Simulation summary

DFT-r2SCAN run on Pt3Ni3Zn2 (space group Pmmm) finished: formation energy = -0.30 eV per atom
PET-OMat-S (machine-learned potential) run on Ti₃NbCo₂ (space group P4/mmm) finished: formation energy = -0.25 eV per atom
TASK run on CsHgN₃O₆ (space group R3), -3% biaxial strain in the (0001) plane (remark: doubtful) finished: hole conductivity effective mass (directional harmonic mean) = 1.308 m_e
PET-OMAD-S+D3(BJ) (machine-learned potential) run on C₁₂H₁₀N₂Te₂ (space group P1), at 1.5 GPa (remark: without LO-TO splitting) finished: top zone-centre optical mode = 3042 cm-1
DFT (LDA) run on fcc Ar (space group Fm-3m), at 2 GPa finished: theoretical minimum direct band gap = 8.733 eV [expt.: Ar (Fm-3m) at ambient pressure: band gap 14.2 eV (exciton series limit in absorption and reflection)]
rVV10 run on MgPd₅Sn (space group P4/mmm) finished: bulk modulus = 119 GPa
DFT-PBEsol run on Ti₂VSn (space group P4₂/mmc) finished: magnetization M = 0.00 μ_B/atom
HSEsol run on Pt₂ZnIn₂ (space group P3̄m1), at 8 GPa finished: density of states within about 0.2 eV of the Fermi energy = 0.231 states/eV per atom, arithmetic mean of the Voigt and Reuss shear moduli = 62.98 GPa, E_VRH = 169.6 GPa, single-crystal elastic constant C11 = 243.9 GPa, single-crystal elastic constant C12 = 150.5 GPa, single-crystal elastic constant C13 = 135.7 GPa